At the r2SCAN level, CaEu (P-6m2) (remark: doubtful) shows a density of states N(E) averaged over approximately E_F ± 0.2 eV of 0.936 states/eV per atom and a DOS spin polarization near E_F of 30.28 %.
At the LDA level, a neutral N vacancy (site 5 of 6) in Ga5InN6 (P3m1, trigonal) (48-atom cell) (remark: doubtful) shows a M_tot per cell of 0.009 μ_B and a highest spin magnetic moment among all atomic sites of 0.000 μ_B.
According to PET-OMAD-S (machine-learned potential), a neutral Si vacancy (site 1 of 2) in MoSiC2 (P3m1, trigonal) (32-atom cell, from the pure elements) has an E_f of 5.88 eV.
At the MACE-MPA-0 (machine-learned potential) level, a (0001)-oriented RhPd2 surface (P-3m1, trigonal) (6.7 Å film) shows an E_surf of 1.31 J/m2.
According to PBEsol, CuBS2 (I-42d, tetragonal) has a volume per atom of 13.8 Å³/atom.
At the AM05 level, TiTaRu2 (P4/mmm, tetragonal) shows a density of states N(E) averaged over approximately E_F ± 0.2 eV of 0.769 states/eV per atom and a mean Fermi speed of 3.183 10⁵ m/s.
At the PBEsol level, a (11-20)-oriented CoAgCu2Al6 surface (P3m1, trigonal) (4.1 Å film) shows a nearest-neighbor distance averaged over all atoms of 2.445 Å, a distance between the top and bottom atomic planes of the slab of 2.524 Å and a shortest nearest-neighbor distance of 2.334 Å.
According to PBE, a (100)-oriented Co2ZrSi2 surface (I4/mmm, tetragonal) (7.4 Å film) (remark: doubtful: it includes the strain energy of another functional's geometry) has an E_surf of 2.58 J/m2.
At the PBE0@PBE level, a (010)-oriented orthorhombic plumbous fluoride surface (7.7 Å film) shows a conduction band minimum below the vacuum level of 1.57 eV.
According to PBEsol, Pt12PdAu2 (C2/m) has a volume per atom of 15.2 Å³/atom.
According to LAK, Fe substituting for Zr in cubic BaZrO3 (Pm-3m) (14.3% Fe) (remark: doubtful: the run may have ended in a false, metastable or unconverged electronic or spin state) has a M_tot per cell of 2 μ_B and a highest spin magnetic moment among all atomic sites of 2.029 μ_B.
According to PBE, a B-on-C substitution in TaNbC (P3m1, trigonal) (1 in 9) (remark: doubtful: it includes the strain energy of another functional's geometry) has an energy of substitution of 0.62 eV.
At the rSCAN level, Ge2Sc2SeTe4 (Cm, monoclinic) (remark: doubtful: it includes the strain energy of another functional's geometry) shows a ΔH_f of -0.83 eV per atom.
According to PBEsol, In3Al2P2As3 (Cm, monoclinic) has a ΔH_f of -0.30 eV per atom.
According to r2SCAN, SnGeSb2Te5 (Cm, monoclinic) has a volume per atom of 33.0 Å³/atom.
At the PBE level, a (001)-oriented HfPtSi surface (Pnma, orthorhombic) (3.8 Å film) shows a work function φ of 3.64 eV.
At the PBEsol level, InAl2As2Sb (Imm2, orthorhombic) shows a ΔH_f of -0.24 eV per atom.
According to SCAN, a (010)-oriented NbVO5 surface (Cm, monoclinic) (7.5 Å film) (remark: doubtful: it includes the strain energy of another functional's geometry) has an E_surf of 0.53 J/m2.
At the PBEsol level, zinc-blende mercury(II) selenide (F-43m, cubic) shows a lattice parameter a of 6.140 Å. In experiments on HgSe (F-43m), a = 6.08 Å.
At the PBEsol level, the (110) surface of Fe2CoAl (P4/mmm) (5.8 Å film) shows a work function φ of 4.72 eV.
At the PBEsol level, a Ge-on-Ga substitution (next to 2 As and 2 Sb) in Ga3AsSb2 (Imm2, orthorhombic) (1 in 15) shows a calculated HOMO-LUMO gap of 0.000 eV.
At the SCAN level, a Cu-on-Mg substitution (6-fold site) in trigonal trimagnesium dibismuthide (1 in 18) (remark: doubtful: it includes the strain energy of another functional's geometry) shows an energy of substitution of 2.00 eV.
At the PBEsol level, a (0001)-oriented hcp gold surface (P63/mmc, hexagonal) (17.0 Å film) shows a nearest-neighbor distance averaged over all atoms of 2.877 Å, a distance between the top and bottom atomic planes of the slab of 14.45 Å and a shortest nearest-neighbor distance of 2.877 Å.
At the PET-OMat-S (machine-learned potential) level, a (11-20)-oriented In3GaN3As surface (P3m1, trigonal) (3.6 Å film) shows an E_surf of 0.40 J/m2.
According to PBE, the (010) surface plane of InSb (indium monoantimonide) (Pmmn, orthorhombic) (12.0 Å film) (remark: doubtful) has a density of states N(E) averaged over approximately E_F ± 0.2 eV of 0.356 states/eV per atom.
At the PW91 level, Cs2PdHgICl5 (I4mm, tetragonal) shows a calculated E_g of 1.04 eV.
According to rSCAN, TaWS3Se (P3m1) has a density of states N(E) averaged over approximately E_F ± 0.4 eV of 0.323 states/eV per atom.
According to PBE, a (100)-oriented Nb3Co8 surface (C2/m, monoclinic) (12.0 Å film) has an E_surf of 2.61 J/m2.
At the PET-OMAD-S (machine-learned potential) level, GaAl3InSb5 (Cm, monoclinic) shows a ΔH_f of -0.10 eV per atom.
According to LDA, a neutral Al-on-Si antisite (site 2 of 2) in AlSi2TaO8 (I-4m2) (24-atom cell, from the pure elements) has an E_f of 2.81 eV.
According to LDA, a neutral Sc vacancy (site 1 of 2) in Sc3Al2N5 (R-3m, rhombohedral) (40-atom cell, from the pure elements) (remark: doubtful: it includes the strain energy of another functional's geometry) has an E_f of 9.90 eV.
At the rSCAN level, Ta3WMo2 (Amm2, orthorhombic) shows a density of states N(E) averaged over approximately E_F ± 0.4 eV of 0.675 states/eV per atom.